PET-MAD-S 1.6 (machine-learned potential) run on AlAsGaSb [P3m1], +3.6% axial strain in the [1-100] direction finished: volume per atom = 26.7 Å3/atom
PET-OMat-S (machine-learned potential) run on ClFe₂N [P3m1] finished: lowest optical phonon frequency at Γ (imaginary shown as negative) = 117.5 1/cm
PBEsol+D3(BJ) run on N₂Rb [I4/mmm] finished: enthalpy of formation = -0.27 eV per atom
r2SCAN meta-GGA run on InSb3Se6 [R3m] (remark: doubtful: it includes the strain energy of another functional's geometry) finished: enthalpy of formation = -0.36 eV per atom
HSE06@PBE run on ZrHfO4 [I-4m2], +3% biaxial strain in the (001) plane finished: theoretical minimum direct band gap = 6.018 eV
r2SCAN meta-GGA run on sulvanite-type copper tantalum sulfide finished: orientationally averaged effective hole mass (harmonic average) = 0.789 mₑ
PBE0 run on hexagonal lanthanum oxysulphide [P-3m1] finished: theoretical minimum direct band gap = 5.205 eV
GGA-PBE run on B₂CoFe [Amm2], -2% axial strain in the [100] direction finished: maximum first-shell bond length around boron = 1.816 Å, average strain perpendicular to the loading direction = 0.753 %
DFT-LDA run on ordered W₀.₅Mo₀.₅Se₂ [P-6m2], biaxially strained by -1.2% in the (0001) plane finished: volume per atom = 19.0 Å3/atom
r2SCAN meta-GGA run on HLaO₂ [P2₁/m], -4.5% (001) biaxial strain, out-of-plane dimension fixed finished: me* = 0.79 mₑ
GGA-PBE run on Cd₁₁La₅Ni₆ [Cmmm] finished: unit-cell parameter a = 14.80 Å, b lattice parameter = 14.94 Å, unit-cell parameter c = 4.368 Å
GGA-PBEsol run on MoSi₆W₂ [C222], biaxially strained by -0.5% in the (001) plane (remark: without LO-TO splitting) finished: highest Γ-point phonon frequency = 422 1/cm
GGA-PBE run on ordered Hf₀.₂Ti₀.₈Se₂ [P-3m1], biaxially strained by -0.8% in the (0001) plane (remark: doubtful: the average over energy may be far from the value at the Fermi level itself, and can even change the other way) finished: N(E) within ~0.4 eV of EF = 0.294 states/eV per atom
PBEsol+SOC run on CdHgSeTe [Pmm2] (remark: doubtful: so small a gap may close between the k-points) finished: theoretical energy gap = 0.02 eV
MACE-MPA-0 (machine-learned potential) run on In₃Ni₃Sb₂ [Pmm2] finished: volume per atom = 21.1 Å3/atom
rev-vdW-DF2 run on ScB3N4 [Pm] finished: average nearest-neighbor distance at the 4-coordinate Sc site = 2.104 Å
SevenNet-l3i5 (machine-learned potential) run on AlGa₃In₂N₆ [P3m1] finished: enthalpy of formation = -0.40 eV per atom
GGA-PBE run on Zn4AlVO8 [P2/m], +0.8% uniaxial strain along [001] finished: volume per atom = 10.5 Å3/atom
rSCAN run on PtPd [Fd-3m] (remark: doubtful) finished: N(E) within ~0.4 eV of EF = 1.534 states/eV per atom
GGA-PBE run on Ag2Ta2P3Cl3 [Amm2] finished: volume per atom = 19.8 Å3/atom
WC run on Se (elemental selenium) [C2/m] finished: average Fermi velocity = 5.812 10⁵ m/s
PET-MAD-S 1.6 (machine-learned potential) run on InN₆Sc₂Y₃ [P3m1], biaxially strained by -1% in the (0001) plane finished: elastic strain energy = 3.192 meV atom⁻¹, mean biaxial stress (tension positive) = -3.942 GPa
PBE0@PBE run on B1 lithium bromide finished: theoretical energy gap = 7.07 eV [measured: band gap 7.95 eV (NaCl structure)]
PET-OMat-S (machine-learned potential) run on ordered Zr₀.₂Ti₀.₈N [R-3m] finished: volume per atom = 10.1 Å3/atom
RPBE run on Al₂Ga₃InN₆ [Cm], +1% axial strain in the [010] direction finished: theoretical energy gap = 1.99 eV
r2SCAN meta-GGA run on TiN (titanium(III) nitride) [Fm-3m], lattice fixed to that of ZrN finished: bulk modulus B0 = 87 GPa [measured: unstrained TiN (cubic, Fm-3m): bulk modulus 325 GPa]
GGA-PBE run on GaN₄Ti₃ [Pm-3m], lattice fixed to that of ScTi₃N₄ finished: N(E) within ~0.2 eV of EF = 0.466 states/eV per atom
AM05 run on GeSi5 [Pmma] (remark: doubtful) finished: me* = 0.26 mₑ
GGA-PBE run on La2C3 [I-43d], -0.5% uniaxial strain along [111] (remark: doubtful: the cells may differ in a second way, such as a distortion that only some of them made, so their differences needn't come from the stated change) finished: volume per atom = 17.2 Å3/atom [measured: unstrained La2C3 (I-43d): volume 17.14 Å³/atom (diffraction)]
GGA-PBEsol run on AlBi₂FeO₆ [R3], -1.5% axial strain in the [0001] direction (remark: not the ground state) finished: average strain perpendicular to the loading direction = 0.239 %
GGA-PBE run on Al₂Co [P-3m1], pressure: 8 GPa finished: net magnetic moment μ = 0.12 μ_B/atom
DFT-LDA run on BaHfN₂ [R3m] finished: volume per atom = 18.7 Å3/atom